Simulation summary

Within DFT (PBEsol), La3CuGeSe7 (P63) is found to have a formation energy of -1.4 eV/atom.

Measurements on FeSb2S4 (Pnma) find a formation enthalpy of -256.2 kJ/mol (298.15 K, critical compilation of equilibrium and calorimetric data). berthierite (FeSb$_{2}$S$_{4}$) was studied in r2SCAN meta-GGA, where its formation energy equals -0.3 eV/atom.

ThOS (thorium oxysulfide) (P4/nmm) was studied in RPBE, where its formation energy equals -2.9 eV/atom.

Within PBE+D3, filled skutterudite CeFe4P12 (Im-3) is found to have a formation energy of -0.8 eV/atom.

Within HSEsol, KEuSiS4 (P21) is found to have a formation energy of -1.4 eV/atom.

In the lab, LaRh (Cmcm) shows a formation enthalpy of -113 kJ/mol (298 K, high temperature calorimetry). Within PET-OMat (a learned potential that was trained on PBE), at its own relaxed structure and not DFT's, LaRh (Cmcm) is found to have a formation energy of -0.7 eV/atom.

Within optB88-vdW, orthorhombic ruthenium sesquisilicide is found to have a formation energy of -0.5 eV/atom.

Within DFT (PBE), Tl$_{2}$CeP$_{2}$S$_{7}$ (P2$_{1}$/c) is found to have a formation energy of -0.8 eV/atom.

In experiments on YbAs (Fm-3m), the formation enthalpy is -61.8 kcal/mol (NaCl structure). Within r2SCAN meta-GGA, YbAs (ytterbium arsenide) (Fm$\bar{3}$m) is found to have a formation energy of -1.4 eV/atom.

EuBiW2O9 (Pnma) was studied in DFT (PBEsol), where its formation energy equals -2.2 eV/atom.

Within HSE06 hybrid DFT, monoclinic TlGaSe2 (C2/c) (remark: it relaxed far from the starting structure) is found to have a formation energy of -0.7 eV/atom.

When PbTiO3 (P4mm) is measured, the formation enthalpy is -1198.7 kJ/mol (macedonite, 298.15 K). Within HSE06+D3, tetragonal PbTiO3 (P4mm) is found to have a formation energy of -2.4 eV/atom.

Within BLYP, perovskite RbMnF3 (Pm-3m) is found to have a formation energy of -2.7 eV/atom.

Within DFT (PBEsol), C15 TaV$_{2}$ is found to have a formation energy of -0.1 eV/atom.

Within revPBE+D3, Pb5(PO4)3Cl (P63/m) is found to have a formation energy of -1.8 eV/atom.

Experimentally, Sr2MgSi2O7 (P-421m) has a formation enthalpy of -921.74 kcal/mol (298 K). Within DFT (PBE), Sr-åkermanite (strontium magnesium disilicate) is found to have a formation energy of -3.0 eV/atom.

When CeN (Fm-3m) is measured, the formation enthalpy is -78 kcal/mol (298 K). Within HSE06+D3, B1 cerium nitride is found to have a formation energy of -1.7 eV/atom.

Within r2SCAN meta-GGA, GdSi (Pnma) is found to have a formation energy of -0.8 eV/atom.

YB$_{6}$ (yttrium hexaboride) (Pm$\bar{3}$m) was studied in r²SCAN+D4, where its formation energy equals -0.5 eV/atom.

In the lab, V3Si (Pm-3n) shows a formation enthalpy of -37 kcal/mol, or -0.401 eV/atom (A15, 298 K). Within DFT (PBEsol), A15 trivanadium silicide (Pm$\bar{3}$n) is found to have a formation energy of -0.5 eV/atom.

filled skutterudite LaRu$_{4}$P$_{12}$ was studied in HSEsol, where its formation energy equals -0.9 eV/atom.

Within rVV10, L10 platinum manganese is found to have a formation energy of -0.4 eV/atom.

Within PBE+D3, NaB$_{15}$ (Imma) is found to have a formation energy of -0.1 eV/atom.

When CaAl2Si2O7(OH)2·H2O (Cmcm) is measured, the formation enthalpy is -4846.4 kJ/mol for CaAl2Si2O7(OH)2(H2O) (lawsonite, 298.15 K). Within DFT (PBEsol), CaAl2Si2O7(OH)2·H2O (Cmcm) is found to have a formation energy of -2.4 eV/atom.